DFT results

crystal & space group & theory & formation enthalpy [eV per atom] & expt. \\
\hline
ScZr9O20 & P1 & r²SCAN & -3.62 & - \\
Li$_{7}$VN$_{4}$ & P4$_{2}$/nmc & r²SCAN & -0.91 & - \\
Tl$_{2}$Sn$_{2}$S$_{3}$ & C2/c & r2SCAN+rVV10 & -0.49 & - \\
CaRuO$_{4}$ & I4$_{1}$/amd & r²SCAN & -1.76 & - \\
Zn$_2$CsHP$_2$O$_8$ & Cmce, No. 64 & r²SCAN & -2.15 & - \\
Li$_{2}$Sn(OH)$_{6}$ & P2$_{1}$/c & r²SCAN & -1.48 & - \\
SrCa5Te6 & C2/m & r2SCAN+rVV10 & -1.94 & - \\
MgCdSn$_{2}$As$_{4}$ & I$\bar{4}$ & r2SCAN+rVV10 & -0.29 & - \\
CaAl2Si2-type BaCd2As2 & P-3m1 & r2SCAN+rVV10 & -0.80 & - \\
SrMgZnF6 & P-31c & r²SCAN & -3.54 & - \\
Ge$_{2}$Se$_{3}$ & R$\bar{3}$m & r2SCAN+rVV10 & -0.20 & - \\
TaNi$_{2}$Te$_{3}$ & P2$_{1}$/m & r2SCAN+rVV10 & -0.38 & - \\
Ta$_{2}$Si & I4/mcm & r²SCAN & -0.61 & formation enthalpy -30 kcal/mol (298 K) \\
Ti$_{8}$AlC$_{4}$ & I4/m & r²SCAN & -0.74 & - \\
V$_{2}$S & P4/nmm & r2SCAN+rVV10 & -0.74 & - \\
GeP3 & R-3m & r2SCAN+rVV10 & 0.01 & - \\
Mg(NO$_{3}$)$_{2}$ & Pa$\bar{3}$ & r²SCAN & -0.94 & formation enthalpy -188.72 kcal/mol (298 K) \\
RbNiBr$_{3}$ & P6$_{3}$/mmc & r2SCAN+U+rVV10 & -1.22 & - \\
La$_{2}$Te$_{4}$O$_{11}$ & C2/c & r²SCAN & -1.98 & formation enthalpy -3116.5 kJ/mol (298.15 K, solution calorimetry) \\
FeSO$_{3}$ & R$\bar{3}$ & r2SCAN+U & -1.44 & - \\
CuRhGeS$_{4}$ & Imma & r²SCAN & -0.55 & - \\
Sc$_{2}$SiO$_{5}$ & I4$_{1}$/amd & r²SCAN & -3.51 & - \\
Cd$_{5}$ZnO$_{6}$ & C2/m & r²SCAN & -1.28 & - \\
Ba$_{3}$Sc$_{2}$O$_{5}$F$_{2}$ & I4/mmm & r²SCAN & -3.66 & - \\
RbBSe$_{3}$ & P2$_{1}$/c & r2SCAN+rVV10 & -0.67 & - \\
YbMoO$_{4}$Cl & P$\bar{1}$ & r²SCAN & -2.56 & - \\
CH$_{4}$LiO$_{3}$P & P2$_{1}$/c & r2SCAN+rVV10 & -1.35 & - \\
Pt$_{2}$Al$_{3}$ & P$\bar{3}$m1 & r²SCAN & -1.08 & formation enthalpy -475 kJ/mol (quoted from the de Boer and Pretorius compilations) \\
HfPtAl & P$\bar{6}$2c & r²SCAN & -1.12 & - \\
BaO & P6$_{3}$/mmc & r²SCAN & -2.75 & BaO (rock-salt, Fm-3m): formation enthalpy -556.6 kJ/mol (298 K) \\
AgSbF$_{7}$ & Pnma & r²SCAN & -2.10 & - \\
CuCd$_{2}$(PO$_{4}$)$_{2}$ & P$\bar{1}$ & r²SCAN & -1.94 & - \\